DFT results

Task: estimate the HSE06+D3(BJ) result for 4H-SnS₂.
Answer: calculated band gap 2.17 eV
When SnS2 (P63mc) is measured, the band gap is 2.22 eV (4-layer polytype, optical absorption).

Task: estimate the PET-OMat-S+D3(BJ) (machine-learned potential) result for B2Cl3I3 (Pm).
Answer: formation energy -0.78 eV per atom

Task: estimate the HSE06 hybrid DFT result for tetragonal V₃Nb₅ (P4/mmm, #123).
Answer: calculated band gap 0.00 eV

Task: estimate the DFT (PBEsol) result for tetragonal ScPd₅Sb (P4/mmm, #123) (at the lattice parameters of ScPd₅As).
Answer: density of states within about 0.2 eV of the Fermi level 0.165 states/eV per atom

Task: estimate the HISS result for monoclinic Ge₂PtSe₃S₃ (Cm, #8).
Answer: calculated band gap 1.20 eV

Q: What does r2SCAN+rVV10 give for r-BN (R3m) (at 1.5 GPa)?
A: The change in volume is -3.276 %.

Q: What does DFT (PBEsol) give for Sr2InO4 (I4/mmm)?
A: The elastic constant C33 is 203.2 GPa, the elastic constant C44 is 32.96 GPa, the Poisson's ratio (Hill average) is 0.309, the longitudinal speed of sound in a polycrystal is 5.321 km/s, the transverse speed of sound in a polycrystal is 2.796 km/s and the elastic Debye temperature is 375.9 K.

Task: estimate the PET-MAD-S 1.6 (machine-learned potential) result for rhombohedral Li₄NF (R3̄m, #166).
Answer: volume 9.9 Å³ per atom